First-principles data

LaCl3 (space group P63/m), on the lattice of LaBr3
functional: DFT-PBE
remark: without LO-TO splitting
highest optical phonon frequency at Γ: 209 cm^-1

NiFeO₂ (space group C2/m), +1% uniaxial strain along [010]
functional: DFT-PBEsol
first-shell O bond distance (max.): 2.117 Å
average Poisson strain: -0.331 %

omega-phase Ti
functional: DFT (r2SCAN)
lowest zone-center optical phonon frequency (negative if imaginary): 154.1 cm^-1

4H-SiC, +2% biaxial strain in the (0001) plane
functional: PET-OMat-S (machine-learned potential)
cell volume per atom: 10.9 A^3/atom
expt.: unstrained SiC (R3m): volume 10.36 Å³/atom (diffraction)